{"formula": "NbWMo2S8", "sg": "P3m1", "case": "+1% biaxial strain in the (0001) plane", "xc": "PBE+D3(BJ)", "out-of-plane strain normal to (0001) [%]": -0.286}
{"formula": "YPb3", "sg": "Pm-3m", "xc": "DFT (r2SCAN)", "minimum optical phonon frequency ω_min at the Γ point (imaginary modes negative) [cm^-1]": 64.08}
{"formula": "Ta2NbWMo2", "sg": "Cmm2", "case": "+1% biaxial strain in the (100) plane", "xc": "DFT (PBE)", "D(E) averaged from about 0.2 eV below to about 0.2 eV above EF [states/eV per atom]": 0.698}
{"formula": "ordered Sn0.5Ge0.5O2", "sg": "Cmmm", "xc": "DFT-LDA", "minimum optical phonon frequency ω_min at the Γ point (imaginary modes negative) [cm^-1]": 57.97}
{"formula": "Ba2TiRuO6", "sg": "Amm2", "xc": "DFT (PBE)", "volume per atom [Å3/atom]": 13.1}
{"formula": "orthorhombic platinum monogermanide", "case": "+0.5% biaxial strain in the (001) plane", "xc": "DFT (PBE)", "volume per atom [Å3/atom]": 17.1, "lab value": "unstrained PtGe (Pnma): volume 16.08 Å³/atom (diffraction)"}
{"formula": "Rb2Mg5Sn3", "sg": "I4/mmm", "xc": "PET-OMAD-S (machine-learned potential)", "modulus of rigidity (Hill average) [GPa]": 11.47, "modulus of elasticity (Hill average) [GPa]": 29.11, "C11 [GPa]": 47.70, "C12 [GPa]": -0.98, "C13 [GPa]": 17.37, "C33 [GPa]": 26.53}
{"formula": "argutite (germanium dioxide)", "case": "-0.8% uniaxial strain along [100]", "xc": "rigid-ion Morse (force field)", "strain energy per atom [meV per atom]": 0.634, "uniaxial normal stress (compression negative) [GPa]": -2.698}
{"formula": "NiWO4", "sg": "P2/c", "case": "+2% uniaxial strain along [100]", "xc": "LDA+U", "remark": "not the ground state", "magnetization M [μ_B/atom]": 0.33}
{"formula": "Ag2TaNbO6", "sg": "R-3", "xc": "mBJ", "calculated bandgap energy [eV]": 1.71}
{"formula": "arsenic", "case": "isolated sheet, -2% biaxial strain in its plane", "xc": "DFT (PBEsol)", "remark": "doubtful: so small a gap may close between the k-points", "calculated bandgap energy [eV]": 0.07}
{"formula": "Hf2Ti2C3N", "sg": "R-3m", "case": "+2% biaxial strain in the (0001) plane", "xc": "DFT (PBEsol)", "out-of-plane strain normal to (0001) [%]": -1.017}